Calculated properties

Task: estimate the DFT (PBE) result for a sheet of GaSe (gallium(II) selenide) (on the lattice of GaTe).
Answer: harmonic average of the effective mass of holes over crystal directions 1.055 m₀

Task: estimate the SevenNet-0 (machine-learned potential) result for RbTlSnF6 in P3m1.
Answer: bulk modulus B0 22 GPa

Q: What does HSE06 hybrid DFT give for HfSe2 (hafnium diselenide) in Pa-3 (remark: doubtful: the step to a band edge, which was taken from another method's bands, may not hold here)?
A: The calculated minimum vertical band gap is 0.801 eV.
In experiments on HfSe2 (1T, P-3m1), the smallest direct gap is 2.02 eV (reflectivity).

Q: What does r2SCAN meta-GGA give for Pb2ZrSnSe6 in Cm (+0.75% shear strain between [100] and [010])?
A: The harmonic average of the effective mass of holes over crystal directions is 1.058 m₀, the strain energy per atom is 0.066 meV atom⁻¹ and the shear stress is 0.081 GPa.